ordered LiCl<sub>0.5</sub>Br<sub>0.5</sub> (P3m1, trigonal), neutral interstitial Li, vs. pure elements, 36 atoms/cell by PBE+D3 (remark: doubtful: it includes the strain energy of another functional's geometry) => formation energy E<sub>f</sub> 1.84 eV
defect chalcopyrite CdGa2Se4 (I-4), neutral Cd vacancy, under +3% of biaxial strain in the (001) plane, 35-atom cell by r2SCAN => calculated width of the largest electronic gap close to E<sub>F</sub> 1.590 eV, calculated HOMO-LUMO gap 0.000 eV [expt.: undoped CdGa2Se4 (I-4): band gap = 2.43 eV]
orthorhombic Ag<sub>3</sub>Sn (100), 7.2 Å slab by AM05 (remark: doubtful: it includes the strain energy of another functional's geometry) => surface energy γ 0.84 J/m²
Ge<sub>3</sub>Si<sub>2</sub>C (P3m1, trigonal), neutral C-on-Si antisite (site 1 of 2), simulation box of 24 atoms by r2SCAN => average DOS within approximately ±0.4 eV of the Fermi level 0.095 states/eV per atom
CuAl<sub>3</sub> (10-10) (P-3m1, trigonal), 4.8 Å slab by PBEsol => vacuum work function 4.29 eV
TaNbCN (P3m1, trigonal), neutral interstitial C, simulation box of 36 atoms by r2SCAN => maximum host-atom displacement 0.102 Å
LaRu<sub>2</sub>P<sub>2</sub> (101) (I4/mmm, tetragonal), 11.3 Å slab by PBEsol => vacuum work function 4.69 eV
SnSi<sub>2</sub> (I-4m2, tetragonal), In incorporated on the Sn sublattice, 1-in-10 replacement by PBEsol => substitution energy E<sub>sub</sub> 0.64 eV
ordered CdS<sub>0.5</sub>Se<sub>0.5</sub> (11-20) (P3m1, trigonal), 6.3 Å slab by AM05 => surface energy γ 0.33 J/m²
Mg₃SSeTe(11-20) surface (P3m1), d_slab = 10.6 Å by HSE06@PBE => EA 3.09 eV
ordered In<sub>0.5</sub>Ga<sub>0.5</sub>AlO<sub>3</sub> (Cm, monoclinic) by vdW-DF-C09 => harmonic mean of the directional hole effective masses 2.323 m_e
ordered BiSbSe<sub>1.5</sub>Te<sub>1.25</sub>S<sub>0.25</sub> (Pm, monoclinic) by PBEsol+D3 (remark: doubtful) => harmonic mean of the directional hole effective masses 0.154 m_e
Co<sub>3</sub>NiSi<sub>8</sub> (Pmmm, orthorhombic) by LDA => average DOS within approximately ±0.4 eV of the Fermi level 0.272 states/eV per atom
Zr2Al (I4/mcm), neutral C interstitial, under -0.8% of biaxial strain in the (001) plane, 24-atom cell, Zr-rich by PBE (remark: doubtful: it includes the strain energy of another functional's geometry) => formation energy E<sub>f</sub> -0.27 eV
CuAu-type NaBi by PBEsol => average volume per atom 27.8 A^3/atom
Si<sub>4</sub>GeC<sub>3</sub> (P-43m, cubic) by MACE-MPA-0 (machine-learned potential) => highest Γ-point phonon frequency of the simulation cell 585.8 cm⁻¹, enthalpy of mixing ΔH<sub>mix</sub> from the F-43m end members SiGe and SiC 354.6 meV/atom